InNiSn [F-43m, no. 216] | HSE06 (remark: without LO-TO splitting) | highest-frequency Γ mode without LO–TO splitting 179 cm⁻¹
CdTe [R3m, no. 160] | r2SCAN (remark: without LO-TO splitting) | highest-frequency Γ mode without LO–TO splitting 158 cm⁻¹; vs experiment: CdTe (F-43m): highest zone-centre phonon = 141 cm⁻¹ (Raman scattering)
Na2WO2F4 [C2/m, no. 12] | r2SCAN+D3(BJ) (remark: without LO-TO splitting) | highest-frequency Γ mode without LO–TO splitting 905 cm⁻¹
Ag2InAlTe2Se2 [P1, no. 1] | r2SCAN (remark: without LO-TO splitting) | highest-frequency Γ mode without LO–TO splitting 339 cm⁻¹
MgY2Ag [Fm-3m] | PET-OMat-S (machine-learned potential) (remark: without LO-TO splitting) | highest-frequency Γ mode without LO–TO splitting 221 cm⁻¹
Bi2PS [R-3m, no. 166] | HSE06 (remark: without LO-TO splitting) | highest-frequency Γ mode without LO–TO splitting 217 cm⁻¹
Mg3Cd2ZnSe6 [P-4m2, no. 115] | PBEsol (remark: without LO-TO splitting) | highest-frequency Γ mode without LO–TO splitting 322 cm⁻¹
Rb2GeF4Br2 [I4/mmm, no. 139], (100)-plane biaxial strain: +2.25%, cell clamped out of plane | PBEsol (remark: without LO-TO splitting) | highest-frequency Γ mode without LO–TO splitting 549 cm⁻¹
Sn2Pt2S7Te [Cm, no. 8], shear strain of +5.4% between the [001] and [010] directions | HSE06 (remark: without LO-TO splitting) | highest-frequency Γ mode without LO–TO splitting 345 cm⁻¹
TiPtAl [P63/mmc], +1.2% uniaxial strain along [11-20] | EAM (force field) (remark: without LO-TO splitting) | highest-frequency Γ mode without LO–TO splitting 311 cm⁻¹
chalcopyrite CuGaTe2, uniaxially strained by +1.5% along [110] | PBEsol (remark: without LO-TO splitting) | highest-frequency Γ mode without LO–TO splitting 204 cm⁻¹
SrN3I [P2_1/m, no. 11] | PET-MAD-S 1.6+D3(BJ) (machine-learned potential) (remark: without LO-TO splitting) | highest-frequency Γ mode without LO–TO splitting 2136 cm⁻¹
WNb2Mo3 [Amm2, no. 38] | PBEsol (remark: without LO-TO splitting) | highest-frequency Γ mode without LO–TO splitting 265 cm⁻¹
Cd5STe4 [R3m, no. 160] | PBEsol (remark: without LO-TO splitting) | highest-frequency Γ mode without LO–TO splitting 265 cm⁻¹
Co5Al4Ge [P4/mmm], +1% uniaxial strain along [001] | r2SCAN (remark: doubtful: the run may have ended in a false, metastable or unconverged electronic or spin state; without LO-TO splitting) | highest-frequency Γ mode without LO–TO splitting 364 cm⁻¹
B2NP [I-42d, no. 122], under 3 GPa | r2SCAN (remark: without LO-TO splitting) | highest-frequency Γ mode without LO–TO splitting 942 cm⁻¹
Fe3GaAl2 [P4/mmm, no. 123], (001)-plane biaxial strain: -3.6%, cell clamped out of plane | r2SCAN (remark: doubtful: it relaxed to a cell whose proportions differ from the given one's by over 8%; without LO-TO splitting) | highest-frequency Γ mode without LO–TO splitting 421 cm⁻¹
GaB2P3 [P3m1] | PBEsol (remark: without LO-TO splitting) | highest-frequency Γ mode without LO–TO splitting 752 cm⁻¹
BaAg3Ga [I4mm] | PET-OMat-S (machine-learned potential) (remark: without LO-TO splitting) | highest-frequency Γ mode without LO–TO splitting 155 cm⁻¹
TiAu4 [I4/m, no. 87], uniaxially strained by -1.5% along [100] | MACE-MPA-0 (machine-learned potential) (remark: without LO-TO splitting) | highest-frequency Γ mode without LO–TO splitting 180 cm⁻¹
NbSbP2O10 [P4mm], +0.8% biaxial strain in the (001) plane | PBEsol (remark: without LO-TO splitting) | highest-frequency Γ mode without LO–TO splitting 1126 cm⁻¹
BaCdOS [P6_3mc, no. 186] | PET-OMAD-S+D3(BJ) (machine-learned potential) (remark: without LO-TO splitting) | highest-frequency Γ mode without LO–TO splitting 516 cm⁻¹
Pb3Sn3SeS5 [Cm, no. 8], +0.75% equibiaxial strain in (100) | PBEsol (remark: without LO-TO splitting) | highest-frequency Γ mode without LO–TO splitting 223 cm⁻¹
SbNO [Cc, no. 9], -0.5% equibiaxial strain in (001) | HSE06 (remark: without LO-TO splitting) | highest-frequency Γ mode without LO–TO splitting 926 cm⁻¹